Computed values

## NbMn2Al (space group Fm-3m, No. 225)
DFT (PBE) results
unit-cell parameter a: 5.993 Å

## InGa2As3 (space group Cm, No. 8), substitutional Te on the As site (next to 4 Ga), under +0.8% of biaxial strain in the (10-10) plane ({211} on the underlying cubic axes), 1 in 12
DFT (PBEsol) results
unit-cell parameter a: 7.219 Å
b: 4.137 Å
unit-cell edge length c: 10.17 Å
mean dopant–neighbour distance over the 4 closest atoms: 2.716 Å
relative change in mean atomic volume: 2.196 %

## InGa2AlO6 (space group Cm, No. 8)
DFT (PBEsol) results
unit-cell parameter a: 12.32 Å
b: 3.073 Å
unit-cell edge length c: 5.985 Å

## HgTe (space group P3221), I substituting for Te, 1 in 12
r2SCAN meta-GGA results
unit-cell parameter a: 4.625 Å
unit-cell edge length c: 10.57 Å
mean dopant–neighbour distance over the 2 closest atoms: 2.992 Å
relative change in mean atomic volume: -0.627 %

## α-germanium monotelluride, substitutional Sb on the Te site, 1 in 16
DFT (PBEsol) results
unit-cell parameter a: 4.142 Å
unit-cell edge length c: 10.45 Å
mean dopant–neighbour distance over the 6 closest atoms: 2.898 Å
relative change in mean atomic volume: -1.312 %

## HfZr2N3 (space group Immm, No. 71), substitutional C on the N site (site 1 of 2), 16.7% C
r2SCAN meta-GGA results
unit-cell parameter a: 3.238 Å
b: 4.582 Å
unit-cell edge length c: 9.745 Å
mean dopant–neighbour distance over the 6 closest atoms: 2.264 Å
relative change in mean atomic volume: 1.445 %

## EuCd2As2 (space group P-3m1, No. 164)
DFT (PBEsol) results
unit-cell parameter a: 4.418 Å
unit-cell edge length c: 7.084 Å
expt.: a = 4.432, c = 7.304 Å (trigonal hP5, 100 K, synchrotron powder XRD)

## SiGe (space group Pmma), Al substituting for Si, 1 in 16
DFT (PBEsol) results
unit-cell parameter a: 3.936 Å
b: 3.943 Å
unit-cell edge length c: 5.568 Å
mean dopant–neighbour distance over the 4 closest atoms: 2.444 Å
relative change in mean atomic volume: 0.775 %

## Cs2PbSnBr6 (space group P4/mmm, No. 123)
DFT (PBE) results
unit-cell parameter a: 5.949 Å
unit-cell edge length c: 11.88 Å
mass per unit volume: 4.230 g/cm^3
mean NN distance: 3.201 Å
average distance from Pb to its 6 nearest neighbors: 2.986 Å

## In2Ga2PAs3 (space group R3m, No. 160), substitutional Si on the As site (site 1 of 3), 1 in 12
DFT (PBE) results
unit-cell parameter a: 4.165 Å
unit-cell edge length c: 41.21 Å
mean dopant–neighbour distance over the 4 closest atoms: 2.535 Å
relative change in mean atomic volume: -0.362 %

## C15 CaPt2
DFT (PBE) results
unit-cell parameter a: 7.710 Å
expt.: a = 7.614 Å (MgCu2 type)

## SrPt2 (space group Fd-3m)
r2SCAN meta-GGA results
unit-cell parameter a: 7.828 Å
mass per unit volume: 13.23 g/cm^3
mean NN distance: 2.927 Å
average distance from Pt to its 6 nearest neighbors: 2.768 Å
expt.: a = 7.742 Å (Cu2Mg type (C15), X-ray diffraction), density = 13.65 g/cm³ (Cu2Mg type (C15))